DFT results

Formula  Symmetry  Method  Remark  Highest optical phonon frequency at Γ [cm-1]  expt.
Te2SeO7  P-1  r2SCAN+D4  without LO-TO splitting  997  -
Sn3SeS2  P2_13  r²SCAN  without LO-TO splitting  282  -
LiBiS2  I41/amd  r²SCAN  without LO-TO splitting  221  -
Na2PtS2  Immm  r2SCAN+rVV10  without LO-TO splitting  361  -
lanthanum(III) tungstate  Pbcn  r²SCAN  without LO-TO splitting  1001  La2W3O12 (alpha, modulated scheelite-type, C2/c): highest zone-centre phonon 950 cm⁻¹ (powder, 300 K, Raman scattering)
SrS4O13  P1  r²SCAN  without LO-TO splitting  1475  -
zirconium titanate  Pnc2  GGA-PBEsol  without LO-TO splitting  782  ZrTiO4 (alloy, Pbcn): highest zone-centre phonon 799 cm⁻¹ (Raman spectroscopy)
potassium azide  R-3m  r2SCAN+rVV10  without LO-TO splitting  2148  KN3 (I4/mcm): highest zone-centre phonon 2030 cm⁻¹ (powder, IR spectroscopy)
KNbWO6  Ima2  HSE  without LO-TO splitting  997  -
Cs2LiSbS4  I-42m  r2SCAN+rVV10  without LO-TO splitting  377  -
Na2AlBS4  I-4  r2SCAN+rVV10  without LO-TO splitting  622  -
sodium hexafluoroyttrate  Fm-3m  r2SCAN+rVV10  without LO-TO splitting  548  -